DFT-LDA gives MnP-type iridium monosilicide (Pnma) a formation energy per atom of -0.72 eV per atom. Experimentally, IrSi (Pnma) has a formation enthalpy of -129 kJ/mol, or -0.667 eV per atom.

MACE-MPA-0+D3(BJ) (machine-learned potential) gives HfTiSn2S8 (C2/m) a formation energy per atom of -1.01 eV per atom.

DFT (PBEsol) gives Li₂O₆WZr (P4/m) an incompressibility of 143 GPa.

LAK gives Al₂C₂Hf₃Ti (P3m1) (remark: doubtful: it includes the strain energy of another functional's geometry) a formation energy per atom of -0.74 eV per atom.

SevenNet-l3i5 (machine-learned potential) predicts that HfNiSi₂Ti (I4̄m2) has a lowest zone-center optical phonon frequency (negative if imaginary) of 68.99 cm⁻¹.

r2SCAN+rVV10 predicts that iridium ditelluride (P3̄m1) (biaxial ε∥ = +2%, (0001) plane) has a DOS near EF (about ±0.2 eV) of 0.560 states/eV per atom and an avg. Fermi velocity vF of 6.030 10⁵ m/s.

SCAN predicts that LiO₆RbTa₂ (Pmm2) has an electron effective mass of 0.49 m₀.

DFT (PBE) gives C₃Hf₂NTi₂ (R3m) (-0.8% uniaxial deformation along [11̄00]) a computed band gap Eg of 0.00 eV.

DFT (PBEsol) gives γ-O₈P₂Zn₃ (P2₁/c) (+1% uniaxial deformation along [010]) a V/N of 12.4 Å³/atom. Experimentally, unstrained O8P2Zn3 (C2/c) has a volume of 12.80 Å³/atom (diffraction).

r2SCAN meta-GGA predicts that titanium monosilicide (Cmmm) has a formation energy per atom of -0.53 eV per atom. Measurements on TiSi (Pnma) find a formation enthalpy of -0.85 eV/atom (298 K).

r2SCAN+rVV10 predicts that rhombohedral graphite (C) (R-3m) (+2% biaxial strain in the (0001) plane) has an energy difference ΔE with respect to the unstrained lattice of 26.31 meV/atom and an average of the two in-plane principal stresses (tension taken as positive) of 23.30 GPa.

PET-OMAD-S+D3(BJ) (machine-learned potential) predicts that Cd₃S₄Zn (P4̄3m) (sheared by +4.5% between the [001] and [110] axes) has an energy difference ΔE with respect to the unstrained lattice of 4.119 meV/atom and a shear component of the stress tensor of 1.299 GPa.

BLYP predicts that Se₃Te₅V₂W₂ (P3m1) (same cell size and shape as W₂Mo₂Se₃Te₅) has a total magnetic moment per atom of 0.14 μB per atom.

DFT (PBE) gives O₆PbSn₂Zr (P4/mmm) a formation energy per atom of -1.50 eV per atom.

DFT-LDA gives Mg4TeSe3 (R3m) (-1% biaxial strain in the (0001) plane) a computed minimum direct energy gap of 1.237 eV.

DFT (PBEsol) predicts that Ruddlesden-Popper Sr2ZrO4 (I4/mmm) (remark: without LO-TO splitting) has a highest optical phonon frequency at Γ of 599 cm⁻¹.

PET-MAD-S 1.6 (machine-learned potential) gives GeN₄Si₂ (Pm) (biaxial ε∥ = +1.6%, (001) plane) an energy difference ΔE with respect to the unstrained lattice of 7.389 meV/atom and an average of the two in-plane principal stresses (tension taken as positive) of 6.543 GPa.

DFT (PBEsol) predicts that AlGaO₄Zn (Imma) (biaxial ε∥ = +1%, (001) plane) has an energy difference ΔE with respect to the unstrained lattice of 1.416 meV/atom and an average of the two in-plane principal stresses (tension taken as positive) of 2.459 GPa.

DFT-LDA predicts that barium hydride iodide (P4/nmm) (sheared by +3.38% between the [100] and [001] axes) has a lowest zone-center optical phonon frequency (negative if imaginary) of 64.39 cm⁻¹, an ε∞ (isotropic average) of 5.022 and a long-wavelength refractive index n∞ averaged over polarisation directions of 2.241.

PET-OMat-S (machine-learned potential) gives Al₃As₂Ga₂P₃ (R3m) (biaxially strained by +1.5% in the (0001) plane, cell otherwise fixed) an energy difference ΔE with respect to the unstrained lattice of 5.434 meV/atom and an average of the two in-plane principal stresses (tension taken as positive) of 2.560 GPa.

DFT (PBE) gives niobium pentoxide (Cmmm) a V/N of 14.1 Å³/atom. When Nb2O5 (C2/c) is measured, the volume is 11.91 Å³/atom (diffraction).

DFT (PBE) predicts that Zn5STe4 (R3m) has a V/N of 27.8 Å³/atom.

DFT (PBE) gives Ba2YNbO6 (Fm-3m) (-0.5% biaxial strain in the (111) plane) an energy difference ΔE with respect to the unstrained lattice of 0.589 meV/atom and an average of the two in-plane principal stresses (tension taken as positive) of -1.188 GPa.

PBE+SOC predicts that BaSe (Fm-3m) (on the lattice of BaS) has an aggregate compressional wave velocity VP of 4.144 km s⁻¹, a transverse elastic wave velocity in the polycrystal of 2.208 km s⁻¹ and a Debye temperature from elastic wave velocities of 227.8 K.